Calculated properties

We ran GFN1-xTB (tight binding) on rhombohedral molybdenum disulfide (at 4 GPa) (remark: doubtful: it relaxed to a cell whose proportions differ from the given one's by over 8%; without LO-TO splitting) and found that its highest zone-center phonon frequency is 417 cm-1. As measured, MoS2 (P63/mmc) at ambient pressure has a highest zone-centre phonon of 470 cm⁻¹ (300 K, infrared reflectivity).

We ran GGA-PBEsol on hexagonal Ta<sub>4</sub>InC<sub>2</sub>P (space group P-6m2, #187) and found that its volume is 14.3 Å³/atom.

When tetragonal W$_2$B (ditungsten boride) (space group I4/mcm, no. 140) is calculated with r²SCAN, the lattice constant a is 5.553 Å, the lattice constant c is 4.772 Å, the density is 17.08 g/cm³, the mean distance to the nearest neighbour is 2.382 Å and the mean distance from B to its 10 nearest neighbours is 2.383 Å. As measured, it has a = 5.57, c = 4.75 Å (C16) and a density of 17.14 g/cm³ (γ, tetragonal).

We ran vdW-DF-cx on orthorhombic AgAlTi (space group Immm, no. 71) and found that its density of states within about 0.2 eV of the Fermi level is 0.940 states/eV per atom.

We ran HSE on orthorhombic BiNiSe (space group Pmn2$_1$, no. 31) and found that its volume is 20.4 Å³/atom.

We ran PET-OMAD-S (machine-learned potential) on Hf3TiCN3 (space group P4mm) and found that its bulk modulus is 248 GPa.

When orthorhombic MoNTi (space group Imma, no. 74) is calculated with HSEsol, the calculated band gap is 0.00 eV.

When YAgTe2 (space group P2/m) is calculated with PET-OMat-S+D3(BJ) (machine-learned potential), the formation energy is -0.88 eV/atom.

We ran GGA-PBEsol on cubic Ba$_2$O$_6$PbZr (space group Fm$\bar{3}$m, no. 225) (-0.5% uniaxial strain along [111]) and found that its energy relative to the unstrained cell is 0.217 meV/atom and its uniaxial stress, positive in tension is -0.923 GPa.

When rhombohedral AlGa$_2$InO$_6$ (space group R$\bar{3}$, no. 148) is calculated with r²SCAN, the formation energy is -2.23 eV/atom.

We ran rMS-RPBEl on ScHf3Zr2 (space group P-62m) and found that its calculated band gap is 0.00 eV.

We ran HSE06+D3 on monoclinic CaClI (space group C2/m, no. 12) (at 0.5 GPa) and found that its lattice constant a is 13.96 Å, its lattice constant b is 4.316 Å, its lattice constant c is 7.356 Å, its density is 3.260 g/cm³, its mean distance to the nearest neighbour is 2.864 Å and its shortest distance from I to its first shell of neighbours is 3.118 Å.

We ran AM05+SOC on orthorhombic As$_3$SSc$_4$ (space group Cmmm, no. 65) and found that its density of states within about 0.2 eV of the Fermi level is 0.245 states/eV per atom.

We ran optPBE-vdW on tetragonal Al$_2$Co (space group I4/mmm, no. 139) (on the lattice of RuAl2) and found that its density of states within about 0.2 eV of the Fermi level is 0.625 states/eV per atom and its mean Fermi velocity is 2.653 10⁵ m/s.

We ran r²SCAN+D3(BJ)-ATM on BeZn2Te3 (space group Cmc21) and found that its formation energy is -0.50 eV/atom.

We ran DFT-LDA on KLi2As (space group R3m) (remark: doubtful: the gap is so narrow that the bands may be inverted) and found that its hole mass (harmonic mean over directions) is 0.494 m_e.